Calculated properties

* YGa2 in P6/mmm, -3% uniaxial strain along [0001]: DFT-LDA (remark: without LO-TO splitting) top optical phonon 277 cm⁻¹
* vacancy-ordered double perovskite Cs$_{2}$TeCl$_{6}$, (001) plane strained biaxially by -1%: GGA-PBEsol (remark: without LO-TO splitting) top optical phonon 280 cm⁻¹ [expt.: unstrained Cs2TeCl6 (Fm-3m): highest zone-centre phonon = 289 cm⁻¹ (single crystal, Raman)]
* Fe$_{9}$PtNi$_{2}$ in #123: MACE-MPA-0 (machine-learned potential) (remark: without LO-TO splitting) top optical phonon 256 cm⁻¹
* InAlPSb in #25, -2% [001] uniaxial strain: PET-OMAD-S+D3(BJ) (machine-learned potential) (remark: without LO-TO splitting) top optical phonon 396 cm⁻¹
* MgAl$_{2}$O$_{4}$ in #160, under biaxial strain of -1.5% in the (0001) plane, other dimensions fixed: GGA-PBE (remark: without LO-TO splitting) top optical phonon 780 cm⁻¹ [expt.: unstrained MgAl2O4 (cubic spinel, Fd-3m): highest zone-centre phonon = 768 cm⁻¹ (single crystal, confocal Raman)]
* ScInAl2N4 in P3m1, at 4.5 GPa: GGA-PBEsol (remark: without LO-TO splitting) top optical phonon 774 cm⁻¹
* CdZnSe2 in P3m1, at 4 GPa: PET-MAD-S 1.6 (machine-learned potential) (remark: without LO-TO splitting) top optical phonon 231 cm⁻¹
* BaSrTiNbO$_{6}$ in #216: SevenNet-0 (machine-learned potential) (remark: without LO-TO splitting) top optical phonon 644 cm⁻¹